Computed values

With LDA (VWN), we obtain for Ni7Cu2 in P-31m, No. 162 a density of states within about 0.2 eV of the Fermi level of 1.544 states/eV per atom, a spin polarisation near the Fermi level of -71.87 % and a largest spin moment on one atom of 0.532 μB.
Calculations on AgAlGeO4 in I-4, No. 82 with r2SCAN meta-GGA yield a calculated band gap of 1.16 eV.
Calculations on MoAl2 in I4/mmm, No. 139 with PET-OMat-S (machine-learned potential) yield a lowest optical phonon at the zone centre (negative if imaginary) of 242.5 cm⁻¹.
With HSE06 hybrid DFT, we obtain for KNaSr2Cl6 in R3 (-2.4% biaxial strain in the (10-10) plane, other dimensions held) a calculated smallest direct gap of 6.766 eV, an energy relative to the unstrained cell of 5.956 meV/atom and a mean in-plane stress, positive in tension of -1.252 GPa.
With rev-vdW-DF2, we obtain for ZnGa2SiO6 in P-6m2 (at 4 GPa) a calculated band gap of 0.00 eV.
Calculations on Bi2Sn3Sb6 in R3m, No. 160 (at a pressure of 1 GPa) with DFT (PBEsol) yield a density of states within about 0.4 eV of the Fermi level of 0.411 states/eV per atom.
Calculations on AuTl in Pnma, No. 62 with HISS (remark: doubtful: it relaxed to a cell whose proportions differ from the given one's by over 8%) yield a volume of 23.9 Å³/atom.
Calculations on Nb3VAu2 in C2/m, No. 12 with HSE06 hybrid DFT (remark: doubtful: it includes the strain energy of another functional's geometry) yield a formation energy of -0.11 eV/atom.
With DFT-LDA, we obtain for Fe7Ni2 in P-3m1 a density of states within about 0.2 eV of the Fermi level of 1.210 states/eV per atom, a spin polarisation near the Fermi level of -60.45 % and a largest spin moment on one atom of 2.612 μB.
Calculations on ZrCrP in Pnma, No. 62 with HISS yield a magnetic moment of 0.00 μB/atom.
As measured, BiFeO3 (perovskite) has a saturation moment per atom of 0.01 μB (in a saturating field, 5 K, weak ferromagnetism of canted antiferromagnet, epitaxial film, SQUID magnetometry). Calculations on alpha-BiFeO3 (applied [0001]–[11-20] shear of +5.4%) with TM yield a magnetic moment of 0.00 μB/atom.
With MGGAC, we obtain for MgScPt4Ge2 in Amm2 a density of states within about 0.2 eV of the Fermi level of 0.314 states/eV per atom.
Calculations on MgFe6As4 in P-6m2 with r2SCAN meta-GGA yield a calculated band gap of 0.00 eV.
With r2SCAN meta-GGA, we obtain for Mg4As2N in I4/mmm, No. 139 a density of states within about 0.2 eV of the Fermi level of 0.481 states/eV per atom, a shear modulus (Hill average) of 35.00 GPa, a Young's modulus (Hill average) of 91.84 GPa, an elastic constant C11 of 133.2 GPa, an elastic constant C12 of 53.44 GPa and an elastic constant C13 of 51.64 GPa.
With HISS, we obtain for Ti7Sn in I4/mmm, No. 139 a magnetic moment of 0.43 μB/atom.
Calculations on GaAlBP3 in Imm2 (on the lattice of InAlBP3) with HSE06 hybrid DFT yield a calculated smallest direct gap of 1.851 eV.
With r2SCAN meta-GGA, we obtain for TiNb5Ga2C2 in Amm2, No. 38 a volume of 14.7 Å³/atom.
Calculations on Pd7Li3 in C2/m (on the lattice of Ni7Li3) with DFT (PBEsol) (remark: doubtful: a control may not isolate what it is meant to, or may not be quite as described) yield a density of states within about 0.2 eV of the Fermi level of 0.627 states/eV per atom.
Calculations on Cd3Zn3S2Te4 in Pm, No. 6 with r2SCAN meta-GGA yield an electron effective mass of 0.13 m_e.
When ZrRuP (P-62m) is measured, the band gap is 0 eV (a metal, no gap). With r2SCAN meta-GGA, we obtain for h-ZrRuP in P-62m, No. 189 a calculated band gap of 0.00 eV.
With DFT (PBEsol), we obtain for Bi2PS2 in C2/m, No. 12 an onset of strong absorption (10 per μm) of 1.261 eV, a reflectance at 589 nm of 50.18 %, a refractive index at 589 nm of 5.310, an extinction coefficient at 589 nm of 1.679, a refractive index at 193 nm of 0.976 and an extinction coefficient at 193 nm of 2.115.
Calculations on Zn5S3Se2 in R3m (-1.5% uniaxial strain along [0001]) with vdW-DF2 yield an electron effective mass of 0.12 m_e.
Calculations on NiIrCu6 in P4/mmm, No. 123 (-1% (001) biaxial strain) with DFT (PBEsol) yield a density of states within about 0.2 eV of the Fermi level of 0.751 states/eV per atom, an energy relative to the unstrained cell of 0.837 meV/atom and a mean in-plane stress, positive in tension of -0.993 GPa.
In experiments on ZrGe2 (oC12 (ZrSi2), Cmcm), the band gap is 0 eV (a metal, no gap). With rev-vdW-DF2, we obtain for ZrGe2 in P6222 a calculated band gap of 0.00 eV.